Computed values

SrPbTi2O6 (#123), ε_biax = +0.75% in the (001) plane
functional: DFT-PBEsol
calculated bandgap: 1.8 eV
expt.: Pb0.5Sr0.5TiO3 (alloy): optical gap 3.55 eV (film)

V6PN2 (#163)
functional: MS2
calculated bandgap: 0.0 eV

CuCl2, sheet, +1.5% uniaxial strain in its plane, at right angles to a shortest lattice vector
functional: DFT-PBE
remark: doubtful
calculated bandgap: 0.0 eV

Ga4Al4NP7 (#8), +1.2% shear deformation between [001] and [010]
functional: rev-vdW-DF2
calculated bandgap: 0.2 eV

CdZnSSe (#25)
functional: revPBE
calculated bandgap: 1.0 eV
expt.: Cd0.5Zn0.5S0.5Se0.5 (wurtzite, P63mc): band gap 2.43 eV (film, 300 K, optical transmission)

cubic ZrO2
functional: GW (G₀W₀@PBE)
calculated bandgap: 4.8 eV
expt.: band gap 5.8 eV (cubic fluorite, indirect)

cubic Na3SbS4
functional: HSE06@PBE
calculated bandgap: 3.1 eV

Sn4Se3S3Te2, freestanding sheet
functional: DFT-PBE
calculated bandgap: 0.0 eV

Cd2STe (P3m1), +3% biaxial strain in the (0001) plane
functional: DFT (LDA)
remark: doubtful: the gap is so narrow that the bands may be crossed or inverted
calculated bandgap: 0.0 eV

Mn3GaN (Pm-3m), +1.5% biaxial strain in the (001) plane, other dimensions held
functional: DFT-PBEsol
calculated bandgap: 0.0 eV

MgZnHgTe3 (C222)
functional: DFT (LDA)
calculated bandgap: 0.6 eV

MoTeSe, sheet
functional: DFT (LDA)
calculated bandgap: 1.2 eV

ScInGa2O6 (#146)
functional: HSEsol
calculated bandgap: 4.1 eV

LaYAl2O6 (#155)
functional: HSE06@PBE
calculated bandgap: 6.7 eV

Zr3SiO8 (P2/m)
functional: DFT-PBE
calculated bandgap: 2.6 eV

Cs2PdI6 (#139)
functional: HSE03
calculated bandgap: 1.1 eV

AlB3N4 (Imm2), at 2 GPa
functional: PBE0@PBE
calculated bandgap: 4.3 eV

SbGaNAs (#160)
functional: LAK
calculated bandgap: 0.0 eV

AgCu7O4 (#12)
functional: DFT (r2SCAN)
calculated bandgap: 0.7 eV

InAlO3 (#74)
functional: PBE0@PBE
calculated bandgap: 4.1 eV

Pb2Cd2Se2TeS (P4/mmm)
functional: rSCAN
calculated bandgap: 0.0 eV

Be5Hf (#191)
functional: DFT-PBE
calculated bandgap: 0.0 eV

BeZnO2 (#156)
functional: DFT-PBE
calculated bandgap: 1.1 eV

zinc-blende InSb (F-43m), -1% biaxial strain in the (111) plane
functional: hybrid DFT (HSE06)
calculated bandgap: 0.0 eV
expt.: unstrained InSb (F-43m): band gap 0.16 eV

HfZr3Se8 (#215)
functional: TASK
calculated bandgap: 1.4 eV

MoSe2, freestanding sheet
functional: DFT-PBEsol
calculated bandgap: 1.6 eV

ZrGeSiN4 (#6)
functional: DFT-PBEsol
calculated bandgap: 2.1 eV

PdWS3Se (#156), pressure: 3 GPa
functional: DFT (r2SCAN)
calculated bandgap: 0.0 eV

Ge8S3Se4Te (#6), +3% shear deformation between [001] and [010]
functional: PBE0@PBE
calculated bandgap: 1.6 eV

Mo3VS8 (#44), under uniaxial strain of +1.5% in the [001] direction, other dimensions fixed
functional: PBE+D3(BJ)
calculated bandgap: 0.0 eV

Sc5Al3N8 (#166), pressure: 4 GPa
functional: DFT (LDA)
calculated bandgap: 0.3 eV

Ni3In2Bi2 (#12)
functional: r2SCAN+rVV10
calculated bandgap: 0.0 eV